DFT-LDA predicts that caesium magnesium chloride (CsMgCl3) (R-3m) has a me* of 0.41 m₀.
rev-vdW-DF2 gives MnBi2Te4 (R-3m) (+1.5% isotropic strain within the (0001) plane) a lattice strain perpendicular to the (0001) planes of -1.658 %.
GW (G0W0 from LDA) gives Cu2O (Pn-3m) a calculated minimum direct energy gap of 1.302 eV. When it is measured, the band gap is 2.17 eV (cuprite).
DFT-LDA gives Au2In (I4/mmm) an electronic density of states near the Fermi level (within about 0.2 eV) of 0.334 states/eV per atom.
DFT (PBE) predicts that Cr3FeCo3B7 (Cmcm) has a total magnetic moment per atom of 0.18 μ_B/atom.
r2SCAN meta-GGA predicts that TiTaNbMo3 (Cmm2) has a mean atomic volume of 16.4 Å3/atom.
DFT (PBE) gives W2MoO9 (Cmmm) a lowest optical-branch frequency at the BZ center (negative for an imaginary mode) of -386.0 cm-1.
DFT (PBEsol) gives GaAl2 (I4/mmm) (uniaxial [100] strain of +1.6%, laterally clamped) (remark: doubtful: the k-mesh, or the interpolation on it, may be too coarse) a mean distance to the closest neighbouring atom of 2.842 angstrom, a d_min(Ga–first shell) of 2.858 angstrom and a longest Ga–X distance (X = first-shell neighbor) of 2.972 angstrom.
DFT (PBEsol) gives Pb3SnS4 (P4/mmm) a crystal density of 7.144 g/cm^3, a mean distance to the closest neighbouring atom of 2.913 angstrom, a unit cell dimension a of 4.143 angstrom, a lattice parameter c of 11.76 angstrom and a mean distance d_avg of the 6 nearest atoms from the S site of 2.933 angstrom.
DFT (PBE) gives fluorite-type cobalt disilicide (Fm-3m) (remark: without LO-TO splitting) an ω_max(Γ) of 332 cm-1.
RPBE gives NbSiC2 (P63mc) an electronic density of states near the Fermi level (within about 0.2 eV) of 0.423 states/eV per atom.
DFT-LDA predicts that cubic ZrO2 (Fm-3m) (at 4 GPa) (remark: without LO-TO splitting) has an ω_max(Γ) of 601 cm-1. When ZrO2 (monoclinic, P21/c) at ambient pressure is measured, the highest zone-centre phonon is 757 cm⁻¹ (highest Raman-active mode, Raman spectroscopy).
DFT (PBEsol) predicts that In4GaAlN6 (P3m1) has an elastic stiffness c44 of 53.46 GPa, a Poisson's ratio (Voigt–Reuss–Hill average) of 0.316, a Vickers hardness HV from an empirical formula of 9.515 GPa, a longitudinal sound velocity vl (polycrystalline) of 6.067 km/s, an isotropic aggregate VS of 3.148 km/s and a Debye temperature derived from elastic moduli of 436.0 K.
Stillinger-Weber (force field) gives cadmium(II) telluride (CdTe) (-1% isotropic strain within the (110) plane) a strain energy of 1.198 meV atom⁻¹ and a mean in-plane stress (negative in compression) of -0.559 GPa.
r2SCAN meta-GGA predicts that cadmium metastannate (CdSnO3) (R32) has a calculated Eg of 1.18 eV. When CdSnO3 (Pnma) is measured, the band gap is 3.0 eV (powder).
HSE06 hybrid DFT predicts that gadolinium oxide bromide (GdOBr) (P4/nmm) (-2% isotropic strain within the (001) plane) has a calculated Eg of 5.58 eV.
DFT (PBEsol) gives GeSi3C3Sn (P3m1) an electronic density of states near the Fermi level (within about 0.2 eV) of 0.149 states/eV per atom.
DFT (PBE) gives AlLuO3 (P3m1) a crystal density of 6.809 g/cm^3, a mean distance to the closest neighbouring atom of 1.931 angstrom, a unit cell dimension a of 3.255 angstrom, a lattice parameter c of 6.644 angstrom and a mean distance d_avg of the 7 nearest atoms from the Al site of 2.451 angstrom. When AlLuO3 (perovskite, Pnma) is measured, the density is 8.3 g/cm³ (single crystal, Ce-activated).
DFT (PBEsol) predicts that CaCu5-type lanthanum pentanickel (+1.6% isotropic strain within the (0001) plane) has an electronic density of states near the Fermi level (within about 0.2 eV) of 1.049 states/eV per atom, a spin polarization near the Fermi level of -25.74 %, a largest atomic spin magnetic moment of 0.340 μB, a strain energy of 5.638 meV atom⁻¹ and a mean in-plane stress (negative in compression) of 4.110 GPa.
PET-MAD-S 1.6 (machine-learned potential) predicts that Ba2Au2CS (P-6m2) has a lowest optical-branch frequency at the BZ center (negative for an imaginary mode) of -176.7 cm-1.
CHGNet 0.3.0 (machine-learned potential) gives W2NbCrN4 (P3m1) (+2% biaxial strain in the (0001) plane) a strain energy of 9.484 meV atom⁻¹ and a mean in-plane stress (negative in compression) of 6.788 GPa.
DFT (PBEsol) predicts that Heusler TiFe2Sn (-1.6% isotropic strain within the (001) plane) has a mean atomic volume of 13.0 Å3/atom. In experiments on unstrained TiFe2Sn (Fm-3m), the volume is 14.01 Å³/atom (diffraction).
TPSS gives YGaN2 (R-3m) an elastic stiffness c44 of 57.10 GPa.
MACE-MPA-0 (machine-learned potential) gives nickel monohydride (NiH) (Fm-3m) (remark: without LO-TO splitting) an ω_max(Γ) of 425 cm-1.